First-principles data

ZrS2 (P-3m1, trigonal), two-dimensional structure, 2 layers | DFT-r2SCAN | IP 6.71 eV [experimental value: ZrS2 (P-3m1): ionisation energy = 6.9 eV (single crystal, (001) face, photoemission threshold)]
MoSSe (P63mc, hexagonal), two-dimensional structure, 3 layers | HSE06@PBE (remark: doubtful) | IP 3.99 eV
SnPbSSe, sheet | DFT (LDA) | IP 4.33 eV
(110) zinc-blende HgTe surface, 11.7 Å film | DFT-PBE | IP 4.94 eV [experimental value: HgTe (F-43m): ionisation energy = 5.5 eV (photoelectric threshold)]
(11-20) ordered GaP0.5As0.5 surface (P3m1, trigonal), 5.9 Å film | DFT-PBEsol | IP 5.46 eV
(001) SnS2 surface (Fd-3m, cubic), 10.4 Å film | DFT-r2SCAN | IP 6.21 eV [experimental value: SnS2 (2H polytype, hexagonal layered, P-3m1): ionisation energy = 6.44 eV (single crystal, (001) face, 300 K, XPS valence band and secondary electron cut-off)]
stishovite (SiO2), (110)-oriented surface, 12.0 Å film | HSE06@PBE | IP 9.37 eV [experimental value: SiO2 (amorphous): ionisation energy = 9.4 eV]
BiGaO3 (C2/m), (001) surface, 20.7 Å film | DFT-PBEsol | IP 5.09 eV
Na2LiF3 (P-3m1), (10-10) surface, 11.0 Å film | DFT-PBE | IP 6.67 eV
(110) ordered Sc0.5Al0.5N surface (P4/mmm, tetragonal), 4.3 Å film | DFT (LDA) | IP 3.77 eV
(110) monoclinic In2Ge2O7 surface, 10.6 Å film | DFT-HSE06 | IP 8.62 eV
SnSSe (P2/m), sheet, 1 layer | PBEsol+D3 | IP 6.06 eV
Mo2S3Se (Pm), sheet, 1 layer | SCAN (remark: doubtful) | IP 6.24 eV
(0001) Lu2O3 surface (P-3m1, trigonal), 16.9 Å film | HSE06@PBE | IP 7.93 eV
In3PAsSb (P3m1), (11-20) surface, 4.3 Å film | DFT-PBEsol | IP 5.09 eV
(110) ordered Cd0.5Zn0.5Te surface (I-42d, tetragonal), 6.7 Å film | DFT-HSE06 | IP 5.72 eV
Ga2AlAs2Sb (P3m1), (11-20) surface, 6.2 Å film | DFT-PBEsol | IP 4.99 eV
α-PbO (P4/nmm), sheet, 4 layers | rev-vdW-DF2 | IP 4.38 eV
(001) TiO2-II surface (Pbcn, orthorhombic), 12.2 Å film | DFT-PBE | IP 6.87 eV [experimental value: TiO2 (P42/mnm): ionisation energy = 7.57 eV (single crystal, (001) face, UPS work function plus XPS valence-band edge)]
InS, two-dimensional structure | DFT-PBEsol | IP 6.25 eV
Sn2SeS3 (P-3m1), sheet, 1 layer | DFT (LDA) | IP 6.63 eV
BiSbTe3 (C2/m, monoclinic), two-dimensional structure, 2 layers | DFT-HSE06 | IP 4.95 eV
(11-20) ordered Ga0.5Sc0.5N surface (R3m, rhombohedral), 9.9 Å film | DFT-PBE | IP 4.20 eV
(100) ordered LiBiSe1.5S0.5 surface (Imm2, orthorhombic), 14.0 Å film | PBE0@PBE | IP 5.48 eV
(100) Sn3Se2Te surface (Immm, orthorhombic), 8.7 Å film | DFT-HSE06 | IP 4.70 eV
AgP2 (P21/c), (001) surface, 7.1 Å film | DFT-PBEsol | IP 5.14 eV
(110) chalcopyrite ZnSiP2 surface, 9.5 Å film | HSE06@PBE | IP 6.07 eV
(110) AlN surface (F-43m, cubic), 18.5 Å film | HSE06@PBE | IP 6.58 eV [experimental value: AlN (P63mc): ionisation energy = 9.5 eV (air-exposed epitaxial film, unchanged after sputter and anneal, synchrotron ARUPS)]
BN (Fmm2, orthorhombic), two-dimensional structure, 4 layers | HSE06@PBE | IP 6.49 eV
(11-20) ordered Mg0.5Zn0.5O surface (R3m, rhombohedral), 6.5 Å film | DFT-PBEsol | IP 5.62 eV
WMoS4 (Cm), sheet, 2 layers | r²SCAN+D3(BJ) (remark: doubtful) | IP 5.58 eV
CdPSe3 (R-3, rhombohedral), two-dimensional structure, 1 layer | r²SCAN+D3(BJ) (remark: doubtful) | IP 5.87 eV